Calculated properties

According to r²SCAN, the (100) face of spinel nickel germanate has an ionization energy of 6.5 eV. At the HSE06 level, B2Ba2MgO6 (space group R-3m) shows a calculated least direct gap of 6.61 eV. At the r²SCAN+rVV10 level, nevskite (bismuth monoselenide) shows a magnetic moment of 0.0 μB per atom. At the r²SCAN level, Sr3SbN (space group P63/mmc) shows a density of 4.61 g/cm³, an energy above competing phases of 25 meV/atom and a cohesive energy of 3.65 eV/atom. At the r²SCAN+D4 level, the (131) face of C2F6 (perfluoroethane) (space group C2/m) shows a surface energy of 0.1 J/m². According to r²SCAN, Ca3Ge6Pd20 (space group Fm-3m) has a shear modulus of 35 GPa and a Young's modulus of 97 GPa. According to r²SCAN, Co3FeZr2 (space group R-3m) has a lowest optical vibration at Γ of 125 cm⁻¹ and a highest vibration at Γ, without the longitudinal shift of 322 cm⁻¹. According to r²SCAN+U+rVV10, CuMo3O24Ra8Y4 (space group I4/mmm) has a formation energy of -2.9 eV per atom. According to r²SCAN, As14Ba3 (space group P21/c) has a volume of 29 Å³ per atom. Experiment gives it a volume of 27.58 Å³/atom (diffraction). According to r²SCAN+rVV10, the (11-20) face of As4CdIn4Se (space group R3m) has a surface energy of 0.7 J/m². According to r²SCAN, the (010) face of CrB-type scandium monosilicide has a surface energy of 1.2 J/m². At the r²SCAN+rVV10 level, AsISr2 (space group R-3m) shows a bulk modulus of 31 GPa. According to HSE06, K2TiS3 (space group C2/c) has a calculated band gap of 2.2 eV. At the r²SCAN level, NiTh (space group Cmcm) shows a formation energy of -0.4 eV per atom. According to r²SCAN, Fe5Pd7 (space group P4/mmm) has a formation energy of -0.1 eV per atom. At the r²SCAN+DMFT at 600 K, paramagnetic level, GeMgMn (space group P4/nmm) (double counting: following, bands: r2scan, kelvin: 600) shows a paramagnet's gap by DMFT of 0.0 eV, a paramagnet's largest lasting local moment along one axis by DMFT of 3.40 μB and a largest instantaneous local moment along one axis by DMFT of 3.63 μB. At the PBEsol+DMFT at 600 K with a fixed double counting, paramagnetic level, Mo5RhV6 (space group Immm) shows a paramagnet's gap by DMFT of 0.0 eV, a mass enhancement by DMFT of 1.15, an electronic heat capacity coefficient γ by DMFT, per formula unit of 19.0 mJ/(mol K²), a largest instantaneous local moment along one axis by DMFT of 1.82 μB and a paramagnet's largest lasting local moment along one axis by DMFT of 0.10 μB. According to G0W0@r²SCAN, diamond cubic Si (space group Fd-3m) has a least direct gap by G0W0 from r2SCAN of 3.39 eV and an excess of the least direct gap over the band gap by G0W0 from r2SCAN of 2.07 eV. When Si (Fd-3m) is measured, the smallest direct gap is 3.34 eV (at zone centre). According to r²SCAN+U, Hg2VO4 (space group P21/c) has a density of 7.83 g/cm³ and an energy above competing phases of -18 meV/atom. According to r²SCAN, Ca5Al2Si3O14 (space group C2/c) has a magnetic moment of 0.0 μB per atom. At the r²SCAN level, PaN (space group Fm-3m) shows a density of 13.46 g/cm³, an energy above competing phases of -160 meV/atom, a cohesive energy of 7.37 eV/atom and a states at Fermi level of 0.55 per eV per atom. At the r²SCAN level, Ca5Zn3 (space group I4/mcm) shows a formation energy of -0.2 eV per atom. According to r²SCAN+rVV10, under hydrostatic pressure, LiCaN (space group Pnma) has a bulk modulus under hydrostatic pressure of 77 GPa. According to HSE06, BiO4Zr (space group P-1) has a calculated least direct gap of 2.26 eV.